{"formula": "tetragonal HfZr₃Pd₂", "sg": "P4mm, #99", "case": "at a pressure of 2 GPa", "xc": "r2SCAN", "remark": "without LO-TO splitting", "highest optical phonon frequency at Γ [1/cm]": 230}
{"formula": "PbAl2S4", "sg": "I422", "xc": "optB88-vdW", "remark": "without LO-TO splitting", "highest optical phonon frequency at Γ [1/cm]": 495}
{"formula": "cubic Mn₆InGaC₂", "sg": "Fm3̄m, #225", "xc": "LDA", "density of states within about 0.2 eV of the Fermi energy [states/eV per atom]": 1.163, "electron spin polarization in an energy window around E_F [%]": -51.75, "largest single-site spin moment (m_max) [μB]": 2.193}
{"formula": "NiIr3Co4", "sg": "C222", "xc": "PBEsol+SOC", "calculated bandgap [eV]": 0.00}
{"formula": "orthorhombic GaAlB₂Sb₄", "sg": "Amm2, #38", "xc": "PBEsol", "frequency of the lowest Γ-point optical mode (negative values denote imaginary frequencies) [1/cm]": 50.10, "orientation-averaged phonon thermal conductivity at room temperature [W/(m K)]": 32.35, "directionally averaged lattice thermal conductivity at room temperature without isotope scattering [W/(m K)]": 33.71}
{"formula": "tetragonal Mg₃CdS₄", "sg": "P4̄m2, #115", "xc": "PBEsol+SOC", "remark": "without LO-TO splitting", "highest optical phonon frequency at Γ [1/cm]": 389}
{"formula": "tetragonal K₂AlH₅", "sg": "P4/mmm, #123", "xc": "RPA@r2SCAN", "E_f [eV atom⁻¹]": -0.32}
{"formula": "monoclinic CuAl₂S₃Br", "sg": "Cm, #8", "xc": "PBEsol+U", "calculated bandgap [eV]": 2.12}
{"formula": "monoclinic Cu₂ZnSiS₄", "sg": "Pc, #7", "case": "biaxially strained by -1.2% in the (100) plane", "xc": "PBEsol", "calculated minimum direct energy gap [eV]": 1.689, "lab value": "unstrained Cu2ZnSiS4 (wurtz-stannite, Pmn21): smallest direct gap 3.32 eV (300 K)"}
{"formula": "tetragonal HfNiSi", "sg": "I4/mmm, #139", "xc": "TM", "density of states within about 0.2 eV of the Fermi energy [states/eV per atom]": 0.635}
{"formula": "orthorhombic YScInN₃", "sg": "Imm2, #44", "xc": "PBEsol", "atomic volume [Å³/atom]": 12.7}
{"formula": "B4P2AsSb", "sg": "R3m", "case": "at 3 GPa", "xc": "N12-SX", "calculated bandgap [eV]": 0.84}
{"formula": "Pb2SnS3", "sg": "Immm", "xc": "SCAN", "E_f [eV atom⁻¹]": -0.55}
{"formula": "Sc4S", "sg": "R-3m", "case": "at 2 GPa", "xc": "HSE06", "calculated bandgap [eV]": 0.00}
{"formula": "orthorhombic BaYAgSSe₂", "sg": "Cmcm, #63", "xc": "PBEsol", "ε_∞ (isotropic average)": 7.518, "orientationally averaged refractive index in the long-wavelength limit": 2.742}
{"formula": "ω-Nb", "sg": "P6/mmm", "xc": "r2SCAN+SOC", "atomic volume [Å³/atom]": 18.4, "lab value": "Nb (Im-3m): volume 18.56 Å³/atom (diffraction)"}
{"formula": "alpha-Ta₂C", "sg": "P3̄m1, #164", "case": "sheared by +1.2% between the [112̄0] and [11̄00] axes", "xc": "LDA (VWN)", "remark": "doubtful", "mean Fermi speed [10⁵ m/s]": 3.925}
{"formula": "rhombohedral Sr₂SbI", "sg": "R3̄m, #166", "xc": "r2SCAN", "electron effective mass [mₑ]": 0.40}
{"formula": "Ga4BP4Sb", "sg": "R3m", "case": "at 12 GPa", "xc": "HSE12s", "calculated bandgap [eV]": 0.00}
{"formula": "tetragonal Cr₃MnAl₂", "sg": "P4mm, #99", "xc": "r2SCAN", "density of states within about 0.2 eV of the Fermi energy [states/eV per atom]": 0.622}
{"formula": "rhombohedral AuCrS₂", "sg": "R3̄m, #166", "case": "biaxially strained by +2% in the (101̄0) plane", "xc": "r2SCAN", "atomic volume [Å³/atom]": 19.7, "lab value": "unstrained AuCrS2 (R3m): volume 18.78 Å³/atom (diffraction)"}
{"formula": "ZrNbB4", "sg": "Pmma", "case": "2 + 2 superlattice", "xc": "PBEsol", "density of states within about 0.4 eV of the Fermi energy [states/eV per atom]": 0.259, "arithmetic mean of the Voigt and Reuss shear moduli [GPa]": 224.2, "VRH-averaged elastic modulus E [GPa]": 528.3, "Poisson's ratio (Voigt–Reuss–Hill average)": 0.178, "polycrystalline longitudinal sound velocity [km s⁻¹]": 9.331, "isotropic aggregate V_S [km s⁻¹]": 5.840}
{"formula": "ZrTiMoN3", "sg": "P312", "xc": "PET-OMat-S (machine-learned potential)", "atomic volume [Å³/atom]": 10.8}
{"formula": "monoclinic InSbSeTe₂", "sg": "C2/m, #12", "case": "uniaxially strained by +2% along [010]", "xc": "rVV10", "remark": "without LO-TO splitting", "highest optical phonon frequency at Γ [1/cm]": 163}